According to GGA-PBEsol, MoTaS3Se in P3m1 (on the lattice of MoReS3Se) has a density of states within about 0.2 eV of the Fermi energy of 0.404 states/eV per atom. According to LDA (VWN), dhcp Al in P63/mmc has a density of states within about 0.2 eV of the Fermi energy of 0.408 states/eV per atom. According to GGA-PBE, MgPtAgGa in F-43m (at 8 GPa) has a density of states within about 0.2 eV of the Fermi energy of 0.306 states/eV per atom and a Fermi-surface average of vF of 10.57 10⁵ m/s. At the DFT-LDA level, LiAlPI in R3m (remark: doubtful) shows a density of states within about 0.2 eV of the Fermi energy of 0.150 states/eV per atom. At the DFT-LDA level, Al4C2Ge in R3m (at 16 GPa) shows a density of states within about 0.2 eV of the Fermi energy of 0.357 states/eV per atom. According to r2SCAN meta-GGA, B19 MoIr (-2% uniaxial strain along [010]) has a density of states within about 0.2 eV of the Fermi energy of 0.665 states/eV per atom, a Fermi-surface average of vF of 5.896 10⁵ m/s, an energy relative to the unstrained structure of 11.54 meV atom⁻¹ and a uniaxial normal stress (compression negative) of -12.94 GPa. At the GGA-PBE level, Sr2RuO2S2 in Imm2 (+0.5% uniaxial strain along [001]) shows a density of states within about 0.2 eV of the Fermi energy of 0.445 states/eV per atom, an energy relative to the unstrained structure of 0.166 meV atom⁻¹ and a uniaxial normal stress (compression negative) of 0.613 GPa. According to DFT-LDA, full-Heusler VMn2Al has a density of states within about 0.2 eV of the Fermi energy of 0.839 states/eV per atom, a Fermi-surface average of vF of 2.301 10⁵ m/s, a spin polarisation of the electronic states near the Fermi level of -57.96 % and a highest spin moment of any atom of 1.094 μ_B. When VMn2Al (Fm-3m) is measured, the ordered moment is 1.5 μB (for Mn, give or take 0.3, by neutron diffraction). According to LAK, SbGaP2 in Pmmn (remark: doubtful) has a density of states within about 0.2 eV of the Fermi energy of 0.304 states/eV per atom. According to GGA-PBEsol, Fe2NiSi in F-43m (at 20 GPa) has a density of states within about 0.2 eV of the Fermi energy of 1.034 states/eV per atom, a Fermi-surface average of vF of 2.656 10⁵ m/s, a spin polarisation of the electronic states near the Fermi level of -49.46 % and a highest spin moment of any atom of 2.307 μ_B. At the GGA-PBEsol level, AuCuSnBi in P3m1 shows a density of states within about 0.2 eV of the Fermi energy of 0.439 states/eV per atom. At the WC level, HfIn3N4 in Pm-3m shows a density of states within about 0.2 eV of the Fermi energy of 0.259 states/eV per atom. At the GGA-PBEsol level, Fe4Co5Pt in Cmmm (+1% uniaxial strain along [001]) shows a density of states within about 0.2 eV of the Fermi energy of 0.963 states/eV per atom, a spin polarisation of the electronic states near the Fermi level of -64.25 %, a highest spin moment of any atom of 2.582 μ_B, an energy relative to the unstrained structure of 0.786 meV atom⁻¹ and a uniaxial normal stress (compression negative) of 2.333 GPa. At the GGA-PBEsol level, AlZrCN in P4/mmm (-1.5% biaxial strain in the (001) plane) shows a density of states within about 0.2 eV of the Fermi energy of 0.245 states/eV per atom, an energy relative to the unstrained structure of 8.805 meV atom⁻¹ and an average in-plane stress (tensile positive) of -8.666 GPa. At the GGA-PBEsol level, ZrNbCN in R3m (+1% uniaxial strain along [11-20]) shows a density of states within about 0.2 eV of the Fermi energy of 0.331 states/eV per atom, a Fermi-surface average of vF of 6.707 10⁵ m/s, an energy relative to the unstrained structure of 1.414 meV atom⁻¹ and a uniaxial normal stress (compression negative) of 4.098 GPa. At the DFT-LDA level, hexagonal MoP (+3.6% uniaxial strain along [11-20]) shows a density of states within about 0.2 eV of the Fermi energy of 0.446 states/eV per atom and a Fermi-surface average of vF of 5.615 10⁵ m/s. At the WC level, AsTe2I in Pmma shows a density of states within about 0.2 eV of the Fermi energy of 0.396 states/eV per atom. According to optB86b-vdW, α-MoSi2 in I4/mmm (-2% biaxial strain in the (110) plane) has a density of states within about 0.2 eV of the Fermi energy of 0.080 states/eV per atom. At the GGA-PBE level, Cu2Al3 in P-3m1 shows a density of states within about 0.2 eV of the Fermi energy of 0.268 states/eV per atom. According to PBE+D3(BJ), TaMoS2Se2 in P3m1 (+1.5% shear strain between [1-100] and [11-20]) has a density of states within about 0.2 eV of the Fermi energy of 0.432 states/eV per atom, an energy relative to the unstrained structure of 0.953 meV atom⁻¹ and a shear stress τ of 1.036 GPa. At the r2SCAN+rVV10 level, cubic CoZrF6 in Fm-3m shows a density of states within about 0.2 eV of the Fermi energy of 0.960 states/eV per atom, a spin polarisation of the electronic states near the Fermi level of -100 % and a highest spin moment of any atom of 2.635 μ_B. According to r2SCAN+rVV10, NbWAsP3 in Cm (at 4 GPa) has a density of states within about 0.2 eV of the Fermi energy of 0.370 states/eV per atom. According to PBE+rVV10L, InNaO in P4/mmm has a density of states within about 0.2 eV of the Fermi energy of 0.224 states/eV per atom and a Fermi-surface average of vF of 5.458 10⁵ m/s. At the WC level, InAl2BSb4 in P3m1 shows a density of states within about 0.2 eV of the Fermi energy of 0.083 states/eV per atom. According to PW91, CoAuTl2Al2 in R-3m has a density of states within about 0.2 eV of the Fermi energy of 0.564 states/eV per atom. According to GGA-PBEsol, TaNbCN in R3m (-1% biaxial strain in the (0001) plane) has a density of states within about 0.2 eV of the Fermi energy of 0.305 states/eV per atom, a Fermi-surface average of vF of 7.927 10⁵ m/s, an energy relative to the unstrained structure of 4.224 meV atom⁻¹ and an average in-plane stress (tensile positive) of -6.083 GPa. At the GGA-PBE level, Cu2MnSiTe4 in I-42m (at 4 GPa) shows a density of states within about 0.2 eV of the Fermi energy of 0.165 states/eV per atom, a spin polarisation of the electronic states near the Fermi level of -0.07 % and a highest spin moment of any atom of 3.900 μ_B. At the LAK level, Sr2LaTaP4 in C2/m shows a density of states within about 0.2 eV of the Fermi energy of 0.095 states/eV per atom. According to optB88-vdW, Ta3Ti2C5 in I4/mmm has a density of states within about 0.2 eV of the Fermi energy of 0.315 states/eV per atom. At the LAK level, CrFeHgZn in P4mm (at 8 GPa) (remark: not the ground state) shows a density of states within about 0.2 eV of the Fermi energy of 0.422 states/eV per atom, a Fermi-surface average of vF of 4.289 10⁵ m/s, a spin polarisation of the electronic states near the Fermi level of -14.93 % and a highest spin moment of any atom of 3.357 μ_B. According to GGA-PBE, a sheet of TiReS4 has a density of states within about 0.2 eV of the Fermi energy of 0.305 states/eV per atom. According to GGA-PBE, WVSi4 in Cmmm has a density of states within about 0.2 eV of the Fermi energy of 0.331 states/eV per atom.